Calculated properties

PBEsol run on beta-NiAl, +6.75% shear strain between [001] and [110] (remark: without LO-TO splitting) finished: highest phonon wavenumber at q = 0 (without LO–TO splitting) = 352 cm^-1
PBEsol run on Ag2LaPtGa [I4mm], on the lattice of Mg2LaPtGa finished: mean nearest-neighbor separation = 2.682 Å, mean bond length between the Ag site and its 8 nearest neighbours = 2.874 Å
PBEsol run on trigonal Ge3Si2C [P3m1], +1% biaxial strain in the (10-10) plane, other dimensions held finished: lowest optical-branch frequency at the BZ center (negative for an imaginary mode) = 70.93 cm^-1
B3LYP run on tetragonal Rb2MgGeTe4 [I-42m], +0.8% biaxial strain in the (100) plane finished: theoretical lowest direct bandgap = 2.114 eV
HSE06 run on MgY2Cu [Cmmm] finished: volume = 24.8 Å³/atom
HSEsol run on tetragonal Ti2ZnSn [P4/mmm] finished: density of states within about 0.2 eV of the Fermi energy = 0.458 states/eV per atom, average Fermi velocity = 5.490 10⁵ m/s, Voigt–Reuss–Hill shear modulus = 79.98 GPa, Young's modulus E in the Hill approximation = 198.3 GPa, c11 = 199.1 GPa, c12 = 89.91 GPa
TM run on trigonal Pd2RhAl3 [P-3m1] finished: volume = 13.8 Å³/atom
HSE06 run on rhombohedral Li4RaSb2 [R-3m] finished: theoretical lowest direct bandgap = 1.518 eV
TASK run on monoclinic Pb3ZnSTe2Se [Pm], +2.4% uniaxial strain along [001], other dimensions held finished: theoretical lowest direct bandgap = 1.902 eV
PET-OMAD-S (machine-learned potential) run on rhombohedral Ga3Al2N3P2 [R3m] finished: c44 = 61.53 GPa, VRH Poisson's ratio = 0.287, Vickers hardness (empirical model) = 9.107 GPa, aggregate compressional wave velocity V_P = 6.880 km/s, transverse elastic wave velocity in the polycrystal = 3.757 km/s, θ_D from elastic constants = 514.4 K
PBEsol run on RbCd4P2As [P4/mmm] finished: lowest optical-branch frequency at the BZ center (negative for an imaginary mode) = 37.54 cm^-1
HSEsol run on corundum-type V2O3 [R-3c], -3.6% biaxial strain in the (10-10) plane finished: magnetic moment per atom = 0.80 Bohr magnetons per atom
HSE06 run on monoclinic AgAuSe2 [C2/m], on the lattice of AgAuS2 finished: theoretical E_gap = 0.00 eV
r²SCAN+rVV10 run on monoclinic Ru3Rh2Al5 [P2/m] finished: volume = 13.1 Å³/atom
HSE06 run on tetragonal SrNb2Ir2 [I4/mmm] finished: c33 = 181.8 GPa, c44 = 50.39 GPa, VRH Poisson's ratio = 0.321, aggregate compressional wave velocity V_P = 4.646 km/s, transverse elastic wave velocity in the polycrystal = 2.388 km/s, θ_D from elastic constants = 288.4 K
PET-OMat-S (machine-learned potential) run on tetragonal Mg2NiAu4 [I4/mmm] finished: lowest optical-branch frequency at the BZ center (negative for an imaginary mode) = 15.85 cm^-1
r2SCAN run on Mg2Zn3S2Se3 [R3m] finished: lowest optical-branch frequency at the BZ center (negative for an imaginary mode) = 37.84 cm^-1, orientationally averaged electronic relative permittivity ε_r,∞ = 5.172, static refractive index n(0) averaged over directions = 2.274, linear birefringence (e-ray index minus o-ray index) = -0.052
HSE06+D3 run on fluorite-type BaBr2 finished: volume = 37.8 Å³/atom; vs experiment: BaBr2 (Pnma): volume 33.90 Å³/atom (diffraction)
r2SCAN run on orthorhombic P2Se5 [Fdd2] (remark: doubtful) finished: electron effective mass m* = 1.10 m_0
mTASK run on trigonal Mg3Mn2HgSe6 [P3m1] (remark: not the ground state) finished: magnetic moment per atom = 0.83 Bohr magnetons per atom
PBEsol run on rhombohedral CaZn3SeTe3 [R3m] finished: theoretical E_gap = 1.28 eV
r²SCAN+rVV10 run on tetragonal Ta2Cu [I4/mcm] finished: density of states within about 0.2 eV of the Fermi energy = 0.661 states/eV per atom
PBEsol run on cubic CrGe [P213], +1.5% biaxial strain in the (001) plane finished: density of states within about 0.2 eV of the Fermi energy = 0.949 states/eV per atom, spin polarization near the Fermi level = 34.72 %, largest local magnetic moment (spin contribution) = 0.826 μB, energy difference ΔE with respect to the unstrained lattice = 5.915 meV per atom, mean in-plane normal stress in the tension-positive convention = 4.695 GPa
r2SCAN run on orthorhombic LaCo [Cmcm] finished: magnetic moment per atom = 0.26 Bohr magnetons per atom
HSE06 run on BaBi2S2O4 [C2] finished: theoretical E_gap = 2.02 eV
r²SCAN+D4 run on Rb3KI4 [Cmmm] finished: theoretical E_gap = 4.50 eV
r2SCAN run on monoclinic Hg4Se3Te [Cm] finished: formation energy per atom = -0.23 eV per atom
LDA run on monoclinic CoAlSi [P21/m] finished: density of states within about 0.2 eV of the Fermi energy = 0.480 states/eV per atom
r2SCAN run on Mg3CaO4 [Cmmm] (remark: without LO-TO splitting) finished: highest phonon wavenumber at q = 0 (without LO–TO splitting) = 592 cm^-1
PET-OMat-S+D3(BJ) (machine-learned potential) run on tetragonal Al5PSb4 [I-4] finished: volume = 27.0 Å³/atom
vdW-DF run on trigonal KSi [P3m1] finished: density of states within about 0.2 eV of the Fermi energy = 0.350 states/eV per atom, average Fermi velocity = 3.422 10⁵ m/s
HSE06 run on orthorhombic CdZn3Se3Te [Pmm2], +1.2% uniaxial strain along [010] finished: theoretical lowest direct bandgap = 1.747 eV, energy difference ΔE with respect to the unstrained lattice = 0.758 meV per atom, uniaxial normal stress (compression negative) = 0.776 GPa